AgCl2Li in R-3m, -0.8% uniaxial strain along [1-100] / GGA-PBEsol / unit-cell edge length a: 3.701 Å / c: 18.52 Å / ρ_calc: 4.189 g/cm³ / avg. NN distance rNN: 2.595 Å / shortest Ag–neighbor distance in the first coordination shell: 2.715 Å / first-shell Ag bond distance (max.): 2.722 Å
Al4Sr in I4/mmm, +1.5% biaxial strain in the (110) plane / GGA-PBEsol / unit-cell edge length a: 4.427 Å / c: 11.37 Å / ρ_calc: 2.917 g/cm³ / avg. NN distance rNN: 2.800 Å / shortest Al–neighbor distance in the first coordination shell: 2.631 Å / first-shell Al bond distance (max.): 2.688 Å [measured: unstrained Al4Sr (BaAl4 type, I4/mmm): a = 4.462 Å; unstrained Al4Sr (I4/mmm): density = 2.948 g/cm³ (X-ray density)]
HfTe8W in P422 / GGA-PBE / unit-cell edge length a: 6.606 Å / c: 7.012 Å / ρ_calc: 7.506 g/cm³ / avg. NN distance rNN: 2.870 Å / shortest W–neighbor distance in the first coordination shell: 2.860 Å / first-shell W bond distance (max.): 2.860 Å
1T-NbTe2 in P-3m1 / PBE+D3(BJ) / unit-cell edge length a: 3.634 Å / c: 6.584 Å / ρ_calc: 7.675 g/cm³ / avg. NN distance rNN: 2.789 Å [measured: NbTe2 (P-3m1): a = 3.66 Å (nanostructure); NbTe2 (hexagonal): density = 7.6 g/cm³ (298 K)]
GaMgO4Sc in R3m, -0.8% biaxial strain in the (0001) plane / GGA-PBEsol / unit-cell edge length a: 3.273 Å / c: 25.24 Å / ρ_calc: 4.318 g/cm³ / avg. NN distance rNN: 1.965 Å / shortest Ga–neighbor distance in the first coordination shell: 1.890 Å / first-shell Ga bond distance (max.): 1.975 Å
Nd2Fe12Ga5 in R-3m / GGA-PBE / unit-cell edge length a: 8.653 Å / c: 12.69 Å
DyMn16Ir12 in R3m / GGA-PBE / unit-cell edge length a: 13.38 Å / c: 8.251 Å
AgCu7O4 in P2/m, +1.5% biaxial strain in the (010) plane / GGA-PBEsol / unit-cell edge length a: 4.359 Å / lattice constant b: 5.586 Å / c: 6.585 Å / ρ_calc: 6.472 g/cm³ / avg. NN distance rNN: 1.862 Å / shortest Cu–neighbor distance in the first coordination shell: 1.828 Å
CNTi2 in R-3m, +4.5% uniaxial strain along [1-100] / GGA-PBE / unit-cell edge length a: 3.130 Å / c: 14.77 Å / ρ_calc: 4.974 g/cm³ / avg. NN distance rNN: 2.146 Å / shortest N–neighbor distance in the first coordination shell: 2.146 Å / first-shell N bond distance (max.): 2.226 Å
HfW3S4O4 in Cmmm, -0.75% biaxial strain in the (001) plane / GGA-PBE / unit-cell edge length a: 6.934 Å / lattice constant b: 8.502 Å / c: 6.148 Å / ρ_calc: 8.451 g/cm³ / avg. NN distance rNN: 2.159 Å / shortest S–neighbor distance in the first coordination shell: 2.374 Å
KOTeTi in Pmm2, +2% biaxial strain in the (010) plane / GGA-PBE / unit-cell edge length a: 3.684 Å / lattice constant b: 4.727 Å / c: 6.454 Å / ρ_calc: 3.407 g/cm³ / avg. NN distance rNN: 2.357 Å / shortest Ti–neighbor distance in the first coordination shell: 1.956 Å
In8N5P3 in P3m1 / GGA-PBE / unit-cell edge length a: 3.796 Å / c: 24.93 Å / ρ_calc: 5.773 g/cm³ / avg. NN distance rNN: 2.283 Å / shortest In–neighbor distance in the first coordination shell: 2.173 Å / first-shell In bond distance (max.): 2.540 Å
BrClCsLi in R3m, at 1.5 GPa / GGA-PBE / unit-cell edge length a: 4.178 Å / c: 22.76 Å / ρ_calc: 3.694 g/cm³ / avg. NN distance rNN: 2.916 Å / shortest Br–neighbor distance in the first coordination shell: 2.788 Å / first-shell Br bond distance (max.): 2.788 Å
BiGeSbTe4 in I-4m2 / GGA-PBE / unit-cell edge length a: 6.184 Å / c: 12.15 Å / ρ_calc: 6.530 g/cm³ / avg. NN distance rNN: 3.050 Å
Cs3Ni2ZnF9 in P63/mmc / PBE+U / unit-cell edge length a: 6.147 Å / c: 14.79 Å
Co6GdSi6 in P6/mmm / PBE+U / unit-cell edge length a: 4.959 Å / c: 7.625 Å
CHfMo2N3Ti in P3m1 / GGA-PBE / unit-cell edge length a: 2.947 Å / c: 11.35 Å / ρ_calc: 9.187 g/cm³ / avg. NN distance rNN: 2.189 Å / shortest Ti–neighbor distance in the first coordination shell: 2.163 Å / first-shell Ti bond distance (max.): 2.175 Å
Cr3P in I-42m / GGA-PBE / unit-cell edge length a: 9.045 Å / c: 4.485 Å / ρ_calc: 6.770 g/cm³ / avg. NN distance rNN: 2.296 Å / shortest Cr–neighbor distance in the first coordination shell: 2.257 Å / first-shell Cr bond distance (max.): 2.951 Å [measured: Cr3P (I-4): density = 6.51 g/cm³ (X-ray)]
Li2O3Si in Cmc2_1, -1.6% biaxial strain in the (100) plane / LDA / unit-cell edge length a: 9.362 Å / lattice constant b: 5.207 Å / c: 4.538 Å / ρ_calc: 2.701 g/cm³ / avg. NN distance rNN: 1.702 Å / shortest Li–neighbor distance in the first coordination shell: 1.874 Å [measured: Li2O3Si (Cmc21): a = 9.36, b = 5.395, c = 4.675 Å (diffraction, on the paper's own axes); unstrained Li2O3Si (Cmc21): density = 2.52 g/cm³]
B2Co7Pr3 in P6_3/mmc / GGA-PBE / unit-cell edge length a: 5.171 Å / c: 14.38 Å
Ag4AsF in R-3m, at 10 GPa / GGA-PBEsol / unit-cell edge length a: 4.616 Å / c: 14.90 Å / ρ_calc: 9.515 g/cm³ / avg. NN distance rNN: 2.401 Å / shortest As–neighbor distance in the first coordination shell: 2.559 Å / first-shell As bond distance (max.): 2.676 Å
Br2O2W in Pmma, -1% uniaxial strain along [100] / rev-vdW-DF2 / unit-cell edge length a: 7.469 Å / lattice constant b: 8.544 Å / c: 3.897 Å / ρ_calc: 5.017 g/cm³ / avg. NN distance rNN: 2.080 Å / shortest O–neighbor distance in the first coordination shell: 1.778 Å
Ga2AlN3 in P3m1, at 6 GPa / GGA-PBEsol / unit-cell edge length a: 3.128 Å / c: 15.21 Å / ρ_calc: 5.369 g/cm³ / avg. NN distance rNN: 1.902 Å / shortest Ga–neighbor distance in the first coordination shell: 1.915 Å / first-shell Ga bond distance (max.): 1.941 Å
In2TeSe, sheet / r²SCAN / unit-cell edge length a: 4.190 Å / avg. NN distance rNN: 2.749 Å / thickness t measured between outermost atomic centres: 5.420 Å / shortest Se–neighbor distance in the first coordination shell: 2.691 Å / first-shell Se bond distance (max.): 2.691 Å